Computed values

AlB2-type ScB2 (P6/mmm) by CHGNet 0.3.0 (machine-learned potential) -> average volume per atom 10.1 A^3/atom [measured: volume 10.08 Å³/atom (diffraction)]
Ge₂SSe, two-dimensional crystal, +2% biaxial strain in its plane by optB88-vdW -> calculated Eg^dir 1.636 eV
rhombohedral Li₂AuPtCd₄ (No. 160) by DFT (LDA) -> mean density of states in a window of roughly ±0.2 eV centred on EF 0.289 states/eV per atom
trigonal Al₃PAs₂ (No. 156) by DFT (LDA) -> K0 80 GPa